Relaxed structures from a DFT study of Sn on Nb's site in LiNbO3 (R3c)

They can include metastable forms and reference structures, such as a clean host or a free molecule. Learned potentials proposed many of the starting structures, and made any amorphous part.

A periodic cell (Li16Nb15O48Sn, charge +3), relaxed in HSE06 with forces of up to 0.21 eV/Å left:
80
Lattice="-5.1376 -8.8986 0 -10.2753 0 0 -5.1376 -2.9662 -9.2559" pbc="T T T"
Li -12.836 -7.36 -9.229
Li -7.706 -7.277 -9.224
Nb -17.815 -10.137 -8.899
Nb -12.952 -10.345 -8.532
Nb -15.427 -5.962 -8.529
Nb -10.303 -5.958 -8.539
O -14.575 -10.621 -7.662
O -17.341 -8.841 -7.665
O -11.949 -6.221 -7.684
O -6.797 -6.148 -7.678
O -6.904 -2.922 -7.734
O -12.239 -8.927 -7.577
O -14.427 -7.242 -7.625
O -9.285 -7.202 -7.626
O -14.812 -4.407 -7.591
O -9.823 -4.346 -7.639
O -9.107 -10.662 -7.364
O -12.228 -2.761 -7.368
Li -7.898 -4.583 -7.081
Li -12.892 -4.641 -7.049
Li -15.431 -8.896 -6.903
Li -10.283 -8.819 -6.794
O -13.256 -2.312 -6.481
Sn -5.458 -3.027 -6.433
Nb -12.845 -7.41 -6.204
Nb -7.689 -7.404 -6.196
Nb -10.233 -2.978 -6.127
O -8.347 -5.871 -5.353
O -13.44 -5.783 -5.36
O -16.001 -10.323 -5.319
O -10.892 -10.35 -5.315
O -13.847 -8.684 -5.296
O -8.708 -8.68 -5.31
O -16.342 -7.619 -5.314
O -11.23 -7.627 -5.32
O -11.33 -4.234 -5.263
O -8.616 -3.17 -5.291
O -6.118 -4.394 -5.203
Li -15.335 -5.952 -4.672
Li -10.19 -6.011 -4.715
Li -12.807 -10.334 -4.581
Li -7.588 -10.194 -4.564
Nb -10.28 -8.975 -3.916
Nb -15.394 -8.892 -3.889
Nb -7.597 -4.446 -3.947
Nb -12.762 -4.615 -3.784
O -4.199 -4.661 -3.061
O -12.259 -2.96 -3.08
O -11.918 -9.169 -3.021
O -6.762 -9.133 -3.032
O -14.779 -7.35 -3
O -9.669 -7.414 -3.005
O -9.37 -4.694 -3.035
O -7.109 -2.97 -2.965
O -4.114 -1.353 -3.035
O -9.268 -1.287 -2.984
O -11.875 -5.901 -2.886
O -6.755 -5.816 -2.93
Li -12.883 -7.559 -2.535
Li -7.762 -7.536 -2.381
Li -5.123 -2.983 -2.334
Li -10.282 -2.913 -2.342
Nb -10.117 -5.842 -1.704
Nb -5.264 -5.946 -1.629
Nb -7.714 -1.474 -1.557
Nb -2.575 -1.507 -1.608
O -8.299 -8.836 -0.771
O -11.207 -1.773 -0.755
O -13.469 -8.808 -0.691
O -13.754 -6.076 -0.686
O -8.575 -6.142 -0.696
O -10.886 -4.476 -0.69
O -5.763 -4.406 -0.718
O -8.718 -2.77 -0.662
O -3.598 -2.759 -0.67
O -6.085 -1.687 -0.689
O -11.151 -7.325 -0.645
O -6.058 -7.239 -0.601
Li -10.293 -0.094 -0.284
Li -4.988 -0.116 -0.132

A periodic cell (Li16Nb15O48Sn, charge +2, net moment 1 μB), relaxed in HSE06 with forces of up to 0.16 eV/Å left:
80
Lattice="-5.1376 -8.8986 0 -10.2753 0 0 -5.1376 -2.9662 -9.2559" pbc="T T T"
Nb -15.429 -5.991 -8.573
Nb -10.281 -5.906 -8.555
Nb -18.035 -10.375 -8.508
Nb -12.87 -10.35 -8.542
O -14.647 -4.478 -7.751
O -14.384 -7.269 -7.689
O -9.253 -7.232 -7.693
O -6.746 -6.171 -7.653
O -9.657 -4.392 -7.688
O -11.864 -2.771 -7.678
O -14.485 -10.594 -7.648
O -17.331 -8.853 -7.624
O -12.189 -8.876 -7.649
O -11.882 -6.177 -7.631
O -6.691 -2.775 -7.629
O -9.358 -10.545 -7.534
Li -10.289 -8.785 -7.088
Li -7.715 -4.447 -7.119
Li -15.371 -8.917 -6.959
Li -12.768 -4.492 -6.947
Sn -5.105 -3.195 -6.404
Nb -7.727 -7.569 -6.281
Nb -12.871 -7.422 -6.245
Nb -10.304 -2.963 -6.23
O -8.792 -8.795 -5.37
O -13.936 -8.71 -5.392
O -6.234 -4.514 -5.44
O -11.301 -4.286 -5.387
O -8.66 -3.216 -5.358
O -16.043 -10.358 -5.322
O -11.242 -7.839 -5.327
O -16.428 -7.643 -5.296
O -8.512 -6.013 -5.346
O -13.443 -5.933 -5.33
O -13.769 -3.19 -5.267
Li -13.257 -10.357 -4.759
Li -10.444 -5.935 -4.666
Li -15.388 -5.938 -4.636
O -6.113 -1.998 -4.554
Li -2.616 -1.52 -4.629
Nb -7.765 -4.733 -4.197
Nb -15.429 -8.856 -3.9
Nb -12.862 -4.362 -3.927
Nb -10.256 -8.782 -3.785
O -6.652 -2.686 -3.594
O -11.764 -5.712 -3.071
O -9.164 -1.288 -3.084
O -6.75 -9.099 -2.995
O -14.784 -7.36 -3.026
O -9.561 -7.315 -2.988
O -6.697 -5.717 -3.033
O -4.175 -4.671 -2.995
O -9.234 -4.596 -3.025
O -12.19 -2.896 -3.01
O -4.119 -1.255 -3.003
O -11.875 -8.982 -2.889
Li -10.191 -2.95 -2.388
Li -12.826 -7.248 -2.35
Li -7.663 -7.38 -2.226
Li -4.941 -2.934 -2.207
Nb -10.289 -5.877 -1.605
Nb -5.15 -5.897 -1.59
Nb -2.536 -1.456 -1.578
Nb -7.756 -1.324 -1.542
O -8.66 -2.771 -0.819
O -8.324 -8.842 -0.695
O -11.303 -7.162 -0.704
O -6.158 -7.215 -0.728
O -13.806 -6.14 -0.67
O -8.656 -6.134 -0.688
O -5.784 -4.364 -0.745
O -10.913 -4.348 -0.738
O -3.571 -2.77 -0.725
O -11.194 -1.669 -0.689
O -6.1 -1.692 -0.748
O -13.575 -8.808 -0.631
Li -5.235 -8.878 -0.064
Li -7.706 -4.423 -0.079
Li -2.602 -4.411 -0.06
Li -10.273 -8.854 -0.019

A periodic cell (Li16Nb15O48Sn, charge +1), relaxed in HSE06 with forces of up to 0.22 eV/Å left:
80
Lattice="-5.1376 -8.8986 0 -10.2753 0 0 -5.1376 -2.9662 -9.2559" pbc="T T T"
Nb -15.423 -5.95 -8.554
Nb -10.293 -5.901 -8.568
Nb -18.035 -10.366 -8.495
Nb -12.874 -10.362 -8.543
O -14.498 -10.581 -7.664
O -12.194 -8.867 -7.669
O -14.39 -7.254 -7.686
O -9.261 -7.213 -7.681
O -6.756 -6.179 -7.665
O -14.711 -4.432 -7.701
O -9.661 -4.387 -7.704
O -11.871 -2.777 -7.673
O -17.351 -8.854 -7.616
O -11.891 -6.166 -7.641
O -6.709 -2.775 -7.624
O -9.373 -10.54 -7.525
Li -10.285 -8.773 -7.09
Li -7.712 -4.46 -7.067
Li -15.394 -8.907 -6.957
Li -12.815 -4.464 -6.922
Sn -5.154 -3.105 -6.303
Nb -7.74 -7.502 -6.247
Nb -12.873 -7.433 -6.243
Nb -10.302 -2.964 -6.239
O -6.204 -4.546 -5.451
O -8.79 -8.777 -5.37
O -13.922 -8.728 -5.389
O -11.275 -4.299 -5.377
O -8.663 -3.213 -5.397
O -16.055 -10.36 -5.324
O -11.234 -7.826 -5.349
O -16.417 -7.649 -5.306
O -8.441 -5.95 -5.325
O -13.441 -5.942 -5.328
O -13.724 -3.207 -5.286
Li -13.141 -10.393 -4.714
O -6.137 -1.92 -4.704
Li -15.378 -5.956 -4.643
Li -10.377 -5.932 -4.64
Li -2.608 -1.518 -4.642
Nb -7.683 -4.602 -4.133
Nb -15.429 -8.872 -3.906
Nb -12.852 -4.37 -3.932
Nb -10.287 -8.844 -3.819
O -6.656 -2.723 -3.597
O -11.753 -5.723 -3.069
O -9.196 -1.299 -3.076
O -6.755 -9.103 -3.001
O -14.784 -7.369 -3.031
O -9.599 -7.358 -3.009
O -6.687 -5.711 -3.013
O -4.156 -4.694 -2.999
O -9.219 -4.602 -3.019
O -12.177 -2.906 -3.001
O -4.105 -1.265 -3.008
O -11.897 -8.973 -2.893
Li -10.202 -2.961 -2.367
Li -7.687 -7.383 -2.255
Li -12.823 -7.261 -2.341
Li -5.025 -2.947 -2.334
Nb -10.292 -5.887 -1.613
Nb -5.15 -5.913 -1.591
Nb -2.553 -1.468 -1.581
Nb -7.746 -1.343 -1.575
O -8.669 -2.768 -0.802
O -6.099 -1.698 -0.757
O -8.331 -8.849 -0.695
O -11.305 -7.166 -0.695
O -6.148 -7.232 -0.722
O -13.801 -6.149 -0.667
O -8.648 -6.149 -0.711
O -10.901 -4.36 -0.732
O -5.787 -4.384 -0.741
O -3.575 -2.784 -0.735
O -11.2 -1.675 -0.688
O -13.555 -8.835 -0.638
Li -7.719 -4.435 -0.067
Li -10.287 -8.85 -0.025
Li -5.218 -8.894 -0.005
Li -2.586 -4.415 -0.041

A periodic cell (Li16Nb15O48Sn, charge +3), relaxed in DD-RSH-CAM with forces of up to 0.16 eV/Å left:
80
Lattice="-5.1376 -8.8986 0 -10.2753 0 0 -5.1376 -2.9662 -9.2559" pbc="T T T"
Li -12.838 -7.351 -9.232
Li -7.709 -7.268 -9.224
Nb -17.821 -10.141 -8.896
Nb -12.965 -10.343 -8.534
Nb -15.428 -5.96 -8.527
Nb -10.309 -5.951 -8.54
O -14.567 -10.636 -7.658
O -17.366 -8.849 -7.67
O -11.941 -6.229 -7.683
O -6.789 -6.164 -7.68
O -6.905 -2.896 -7.731
O -12.272 -8.925 -7.578
O -14.422 -7.213 -7.621
O -9.281 -7.174 -7.624
O -14.837 -4.414 -7.584
O -9.836 -4.352 -7.635
O -9.093 -10.696 -7.355
O -12.236 -2.751 -7.363
Li -12.898 -4.645 -7.062
Li -7.9 -4.586 -7.1
Li -15.437 -8.894 -6.906
Li -10.29 -8.808 -6.781
O -13.244 -2.326 -6.49
Sn -5.464 -3.02 -6.436
Nb -12.845 -7.408 -6.205
Nb -7.688 -7.408 -6.199
Nb -10.233 -2.985 -6.126
O -8.323 -5.877 -5.351
O -13.414 -5.787 -5.356
O -15.983 -10.331 -5.32
O -10.876 -10.347 -5.312
O -13.856 -8.657 -5.293
O -8.72 -8.664 -5.316
O -16.358 -7.638 -5.317
O -11.241 -7.638 -5.322
O -11.329 -4.214 -5.251
O -8.631 -3.194 -5.282
O -6.126 -4.37 -5.192
Li -10.17 -6.028 -4.72
Li -15.333 -5.944 -4.684
Li -12.804 -10.326 -4.579
Li -7.579 -10.178 -4.574
Nb -10.276 -8.976 -3.914
Nb -15.394 -8.89 -3.893
Nb -7.592 -4.446 -3.945
Nb -12.755 -4.617 -3.779
O -4.18 -4.683 -3.058
O -12.273 -2.973 -3.061
O -11.905 -9.18 -3.024
O -6.751 -9.151 -3.036
O -14.797 -7.361 -2.995
O -9.684 -7.422 -3.004
O -9.355 -4.722 -3.026
O -7.13 -2.976 -2.966
O -9.26 -1.267 -2.984
O -4.107 -1.335 -3.035
O -11.866 -5.89 -2.875
O -6.741 -5.796 -2.927
Li -12.882 -7.564 -2.557
Li -7.764 -7.546 -2.391
Li -5.115 -2.986 -2.336
Li -10.277 -2.904 -2.336
Nb -10.116 -5.847 -1.701
Nb -5.263 -5.946 -1.628
Nb -7.708 -1.472 -1.56
Nb -2.577 -1.506 -1.608
O -8.29 -8.846 -0.77
O -11.221 -1.776 -0.751
O -13.45 -8.811 -0.697
O -8.59 -6.162 -0.695
O -13.764 -6.101 -0.676
O -10.856 -4.473 -0.691
O -5.74 -4.409 -0.714
O -8.726 -2.742 -0.66
O -3.603 -2.738 -0.665
O -6.096 -1.698 -0.69
O -11.167 -7.303 -0.631
O -6.066 -7.225 -0.607
Li -15.432 -8.989 -0.316
Li -4.988 -0.118 -0.149

A periodic cell (Li16Nb15O48Sn, charge +2, net moment 1 μB), relaxed in DD-RSH-CAM with forces of up to 0.13 eV/Å left:
80
Lattice="-5.1376 -8.8986 0 -10.2753 0 0 -5.1376 -2.9662 -9.2559" pbc="T T T"
Nb -15.429 -5.997 -8.572
Nb -10.284 -5.907 -8.555
Nb -18.036 -10.373 -8.506
Nb -12.866 -10.353 -8.544
O -14.668 -4.486 -7.751
O -14.375 -7.252 -7.686
O -9.247 -7.213 -7.688
O -6.733 -6.188 -7.653
O -9.675 -4.399 -7.689
O -11.856 -2.75 -7.677
O -14.466 -10.61 -7.648
O -17.356 -8.856 -7.615
O -12.206 -8.881 -7.649
O -11.867 -6.193 -7.627
O -6.68 -2.761 -7.633
O -9.341 -10.561 -7.531
Li -10.29 -8.782 -7.099
Li -7.711 -4.445 -7.128
Li -15.365 -8.922 -6.964
Li -12.769 -4.497 -6.95
Sn -5.106 -3.2 -6.412
Nb -7.731 -7.571 -6.276
Nb -12.868 -7.43 -6.242
Nb -10.302 -2.967 -6.233
O -8.798 -8.775 -5.367
O -13.942 -8.698 -5.392
O -6.242 -4.499 -5.443
O -11.308 -4.268 -5.388
O -8.673 -3.232 -5.358
O -16.018 -10.366 -5.322
O -11.254 -7.856 -5.32
O -16.442 -7.663 -5.295
O -8.489 -6.015 -5.335
O -13.42 -5.944 -5.328
O -13.782 -3.214 -5.266
Li -13.283 -10.362 -4.765
Li -10.444 -5.92 -4.665
Li -15.39 -5.935 -4.645
Li -2.625 -1.529 -4.636
O -6.117 -2.001 -4.547
Nb -7.761 -4.731 -4.197
Nb -15.43 -8.855 -3.9
Nb -12.861 -4.364 -3.928
Nb -10.263 -8.777 -3.777
O -6.668 -2.674 -3.606
O -11.753 -5.693 -3.068
O -9.156 -1.264 -3.083
O -6.733 -9.117 -2.991
O -14.804 -7.364 -3.027
O -9.581 -7.316 -2.983
O -6.686 -5.694 -3.04
O -4.155 -4.69 -2.99
O -9.217 -4.607 -3.026
O -12.215 -2.899 -3.012
O -4.116 -1.234 -3.005
O -11.86 -8.985 -2.871
Li -12.823 -7.237 -2.355
Li -10.185 -2.953 -2.395
Li -7.662 -7.377 -2.224
Li -4.928 -2.932 -2.21
Nb -10.286 -5.878 -1.603
Nb -5.151 -5.897 -1.594
Nb -2.537 -1.453 -1.58
Nb -7.756 -1.318 -1.538
O -8.669 -2.748 -0.822
O -8.302 -8.845 -0.695
O -6.166 -7.197 -0.731
O -11.309 -7.136 -0.701
O -13.823 -6.156 -0.666
O -8.666 -6.149 -0.686
O -10.89 -4.351 -0.737
O -5.761 -4.37 -0.742
O -3.58 -2.75 -0.728
O -11.212 -1.686 -0.685
O -6.117 -1.705 -0.743
O -13.559 -8.81 -0.618
Li -5.241 -8.882 -0.076
Li -7.705 -4.422 -0.089
Li -2.608 -4.407 -0.067
Li -10.269 -8.851 -0.017

A periodic cell (Li16Nb15O48Sn, charge +1), relaxed in DD-RSH-CAM with forces of up to 0.12 eV/Å left:
80
Lattice="-5.1376 -8.8986 0 -10.2753 0 0 -5.1376 -2.9662 -9.2559" pbc="T T T"
Nb -15.425 -5.954 -8.554
Nb -10.295 -5.905 -8.566
Nb -18.04 -10.361 -8.487
Nb -12.872 -10.36 -8.546
O -14.483 -10.597 -7.664
O -12.213 -8.872 -7.669
O -14.381 -7.234 -7.679
O -9.256 -7.195 -7.676
O -6.745 -6.194 -7.666
O -14.735 -4.44 -7.702
O -9.682 -4.391 -7.704
O -11.864 -2.753 -7.671
O -17.376 -8.853 -7.609
O -11.876 -6.183 -7.638
O -6.703 -2.756 -7.63
O -9.358 -10.552 -7.518
Li -10.286 -8.767 -7.101
Li -7.709 -4.456 -7.074
Li -15.39 -8.911 -6.961
Li -12.819 -4.465 -6.923
Sn -5.16 -3.108 -6.306
Nb -7.743 -7.505 -6.243
Nb -12.868 -7.439 -6.244
Nb -10.301 -2.966 -6.238
O -6.215 -4.537 -5.454
O -8.792 -8.755 -5.368
O -13.925 -8.714 -5.389
O -11.284 -4.279 -5.378
O -8.673 -3.227 -5.396
O -16.03 -10.367 -5.324
O -11.247 -7.845 -5.345
O -16.428 -7.67 -5.306
O -13.417 -5.953 -5.326
O -8.415 -5.953 -5.315
O -13.743 -3.231 -5.276
Li -13.137 -10.403 -4.718
Li -15.379 -5.952 -4.653
O -6.138 -1.932 -4.703
Li -10.372 -5.915 -4.637
Li -2.614 -1.526 -4.649
Nb -7.68 -4.6 -4.136
Nb -15.427 -8.877 -3.907
Nb -12.852 -4.374 -3.933
Nb -10.293 -8.84 -3.815
O -6.657 -2.729 -3.619
O -11.741 -5.703 -3.066
O -9.18 -1.279 -3.073
O -6.734 -9.123 -2.998
O -14.805 -7.375 -3.032
O -9.622 -7.36 -3.004
O -6.676 -5.684 -3.018
O -4.137 -4.711 -2.995
O -9.199 -4.614 -3.021
O -12.203 -2.912 -3.004
O -4.103 -1.247 -3.012
O -11.884 -8.984 -2.878
Li -10.194 -2.966 -2.372
Li -7.687 -7.381 -2.257
Li -12.817 -7.253 -2.346
Li -5.026 -2.942 -2.35
Nb -10.29 -5.884 -1.61
Nb -5.151 -5.911 -1.591
Nb -2.553 -1.467 -1.586
Nb -7.752 -1.334 -1.56
O -8.678 -2.745 -0.8
O -6.117 -1.712 -0.75
O -8.309 -8.853 -0.697
O -6.155 -7.214 -0.726
O -11.313 -7.141 -0.693
O -13.815 -6.165 -0.667
O -8.66 -6.165 -0.71
O -10.875 -4.362 -0.73
O -5.765 -4.389 -0.737
O -3.587 -2.762 -0.738
O -11.22 -1.691 -0.684
O -13.544 -8.832 -0.623
Li -7.72 -4.434 -0.076
Li -5.228 -8.898 -0.011
Li -10.284 -8.847 -0.025
Li -2.591 -4.409 -0.045

A periodic cell (Li16Nb15O48Sn, charge +2, atomic moments summing to 0.8 μB), relaxed in r2SCAN with forces of up to 0.15 eV/Å left:
80
Lattice="-5.1376 -8.8986 0 -10.2753 0 0 -5.1376 -2.9662 -9.2559" pbc="T T T"
Nb -15.423 -5.969 -8.57
Nb -10.281 -5.899 -8.565
Nb -18.028 -10.375 -8.52
Nb -12.868 -10.35 -8.543
O -14.528 -10.561 -7.656
O -12.144 -8.855 -7.653
O -14.399 -7.313 -7.698
O -9.261 -7.279 -7.705
O -6.789 -6.137 -7.652
O -14.619 -4.446 -7.734
O -9.605 -4.375 -7.697
O -11.872 -2.836 -7.69
O -17.273 -8.848 -7.635
O -11.927 -6.136 -7.643
O -6.701 -2.815 -7.616
O -9.394 -10.515 -7.526
Li -7.709 -4.441 -7.094
Li -10.286 -8.791 -7.048
Li -15.372 -8.914 -6.936
Li -12.784 -4.483 -6.925
Sn -5.106 -3.163 -6.382
Nb -7.718 -7.542 -6.291
Nb -12.872 -7.408 -6.251
Nb -10.314 -2.958 -6.244
O -13.923 -8.753 -5.4
O -8.779 -8.835 -5.372
O -8.553 -5.991 -5.367
O -6.208 -4.539 -5.443
O -11.296 -4.337 -5.392
O -8.629 -3.183 -5.367
O -16.102 -10.333 -5.331
O -11.202 -7.799 -5.342
O -16.378 -7.596 -5.301
O -13.502 -5.903 -5.332
O -13.724 -3.141 -5.29
Li -13.231 -10.368 -4.747
Li -10.442 -5.948 -4.651
Li -15.384 -5.937 -4.604
O -6.102 -1.993 -4.567
Li -2.612 -1.505 -4.604
Nb -7.76 -4.71 -4.189
Nb -15.432 -8.853 -3.909
Nb -12.86 -4.368 -3.93
Nb -10.238 -8.795 -3.803
O -6.658 -2.706 -3.567
O -11.777 -5.766 -3.075
O -9.178 -1.346 -3.097
O -6.8 -9.054 -3.007
O -14.726 -7.352 -3.021
O -9.51 -7.313 -2.996
O -6.707 -5.779 -3.031
O -9.28 -4.569 -3.016
O -4.23 -4.63 -3.015
O -12.133 -2.879 -3.017
O -4.117 -1.32 -3.011
O -11.912 -8.966 -2.92
Li -10.194 -2.951 -2.358
Li -12.824 -7.268 -2.327
Li -7.667 -7.383 -2.208
Li -4.959 -2.946 -2.189
Nb -10.288 -5.874 -1.608
Nb -5.154 -5.904 -1.595
Nb -2.537 -1.459 -1.583
Nb -7.755 -1.332 -1.566
O -5.836 -4.348 -0.759
O -8.659 -2.82 -0.81
O -6.053 -1.667 -0.768
O -8.378 -8.831 -0.702
O -6.148 -7.274 -0.724
O -11.295 -7.222 -0.708
O -13.769 -6.109 -0.672
O -8.613 -6.101 -0.695
O -10.978 -4.341 -0.742
O -3.561 -2.825 -0.735
O -11.148 -1.636 -0.694
O -13.621 -8.804 -0.649
Li -7.709 -4.419 -0.059
Li -10.279 -8.858 -0.004
Li -5.23 -8.876 -0.026
Li -2.6 -4.419 -0.036

A periodic cell (Li16Nb15O48Sn, charge +2, atomic moments summing to 0.8 μB), relaxed in r2SCAN with forces of up to 0.19 eV/Å left:
80
Lattice="-5.1376 -8.8986 0 -10.2753 0 0 -5.1376 -2.9662 -9.2559" pbc="T T T"
Nb -12.871 -10.345 -8.579
Nb -10.244 -5.933 -8.565
Nb -17.942 -10.366 -8.541
Nb -15.382 -5.886 -8.517
O -14.548 -10.574 -7.701
O -12.192 -8.845 -7.659
O -9.258 -7.285 -7.684
O -11.947 -6.14 -7.708
O -6.793 -6.106 -7.698
O -6.821 -2.914 -7.737
O -9.364 -10.578 -7.625
O -17.278 -8.836 -7.65
O -14.441 -7.307 -7.631
O -9.618 -4.402 -7.638
O -11.874 -2.851 -7.645
O -14.686 -4.4 -7.527
Li -10.268 -8.889 -7.089
Li -12.743 -4.499 -7.042
Li -15.433 -8.929 -6.934
Li -7.763 -4.487 -6.931
Sn -5.323 -2.884 -6.389
Nb -12.95 -7.338 -6.29
Nb -10.26 -2.939 -6.254
Nb -7.686 -7.395 -6.241
O -11.105 -10.139 -5.452
O -16.034 -10.266 -5.394
O -8.713 -8.75 -5.367
O -11.185 -7.395 -5.36
O -13.534 -5.78 -5.372
O -8.368 -5.849 -5.389
O -11.43 -4.206 -5.352
O -13.813 -8.718 -5.315
O -16.32 -7.586 -5.308
O -6.122 -4.325 -5.282
O -8.637 -3.156 -5.324
Li -17.785 -10.098 -4.72
Li -10.213 -5.783 -4.66
Li -5.129 -5.889 -4.601
O -3.824 -2.619 -4.588
Li -7.725 -1.5 -4.619
Nb -10.47 -8.722 -4.182
Nb -15.368 -8.897 -3.906
Nb -7.632 -4.47 -3.922
Nb -12.769 -4.52 -3.807
O -4.181 -1.802 -3.567
O -6.852 -9.183 -3.094
O -9.381 -4.714 -3.085
O -11.927 -9.104 -3.035
O -9.591 -7.472 -3.021
O -14.708 -7.39 -2.998
O -11.852 -5.895 -2.993
O -6.701 -5.849 -3.014
O -4.215 -4.686 -3.01
O -7.017 -2.931 -3
O -9.268 -1.369 -3.024
O -12.082 -2.987 -2.931
Li -7.724 -7.489 -2.364
Li -10.159 -3.054 -2.328
Li -12.833 -7.464 -2.214
Li -5.176 -3.124 -2.203
Nb -10.226 -5.952 -1.611
Nb -5.138 -5.967 -1.586
Nb -7.68 -1.481 -1.592
Nb -2.422 -1.504 -1.558
O -8.401 -8.883 -0.821
O -3.555 -2.827 -0.777
O -13.497 -8.845 -0.716
O -11.256 -7.292 -0.704
O -6.125 -7.331 -0.707
O -13.744 -6.134 -0.682
O -8.55 -6.125 -0.736
O -10.88 -4.408 -0.713
O -5.802 -4.408 -0.727
O -8.688 -2.829 -0.683
O -5.987 -1.669 -0.748
O -11.092 -1.595 -0.648
Li -10.254 -8.906 -0.052
Li -15.351 -8.825 -0.021
Li -12.806 -4.463 -0.011
Li -7.661 -4.438 -0.037
